Computed values

formula	space group	case	method	remark	result	lab value
Ruddlesden-Popper Fe2Sr3O7	-	-	r2SCAN meta-GGA	-	G 81 GPa; elastic modulus (E) 205 GPa	-
CuSc2Ge(100) surface	P21/m, No. 11	-	r2SCAN meta-GGA	-	surface energy γ 1.2 J/m^2	-
Ga2Ni3Ca	P6/mmm, No. 191	-	r2SCAN+rVV10	-	orientationally averaged coefficient of linear thermal expansion αL at 300 K from fully quasiharmonic r²SCAN calculations 12.7 10⁻⁶/K; fraction of the positive contribution to thermal expansion canceled by modes with negative Grüneisen parameters at 300 K (r2SCAN) 0.00 %	-
Sn2Si2O7	P-1	-	r2SCAN meta-GGA	-	magnetic moment 0.0 μB per atom	-
Nd3NSe3	Pnma	-	r2SCAN+rVV10	-	D_calc 6.41 g cm⁻³; formation energy with respect to competing phases -7 meV per atom	-
CaTiMo(AsO4)3	R3c	(11-20) surface	r2SCAN+U	-	ionization potential 6.7 eV	-
AlCuSiSe4	I-4, No. 82	-	HSE06 with spin-orbit coupling where it matters, averaged at 300 K, over all directions	-	HSE06 mean hole effective mass mh* 1.34 m_e	-
SnZrO4	Cmmm, No. 65	-	r2SCAN+rVV10	-	energy of the next band above the CBM at the same k-point, relative to the CBM 2.13 eV; minimum energy spacing between the highest and second-highest valence bands near the band edge 0.58 eV; minimum eigenvalue of the hole effective-mass tensor 1.71 m_e; hole effective mass in the heaviest direction 1.99 m_e; magnitude of the exchange splitting of the valence band edge 0.00 eV; vertical energy spacing from the valence band edge to the next band below 0.69 eV	-
AuCs4	Cmmm, No. 65	-	r2SCAN+rVV10	the magnetic order is undecided	maximum magnetic moment on an individual atom 0.02 Bohr magnetons; magnetisation μ0M 0.02 T; magnitude of the spin polarisation P at the Fermi energy 9 %	-
MnCd7Ag16Si8O32	P1, No. 1	-	r2SCAN meta-GGA	-	formation energy from the elements -1.5 eV/atom	-
SmNdTe3	Pnma, No. 62	-	r2SCAN+rVV10	4f moments left out	magnetic moment 0.0 μB per atom	-
Ni4B3	Pnma	interstitial S	r2SCAN meta-GGA	with one B atom pushed out of its site	volume occupied by a single inserted S atom 17.7 Å³	-
cristobalite-type boron orthophosphate	I-4, No. 82	-	r2SCAN meta-GGA	-	high-frequency dielectric constant ε∞ (r2SCAN) 2.53	electronic permittivity = 2.7 (tetragonal I-4, single crystal, in the basal plane, 300 K, FTIR reflectivity)
Fe2NiB	Pnma	(121) surface	r2SCAN meta-GGA	-	vacuum work function 4.5 eV	-
ScRh3B	Pm-3m	(310) surface	r2SCAN+rVV10	-	surface energy γ 2.6 J/m^2	-
RuCaPF	P4/nmm, No. 129	-	r2SCAN meta-GGA	-	compression modulus 99 GPa	-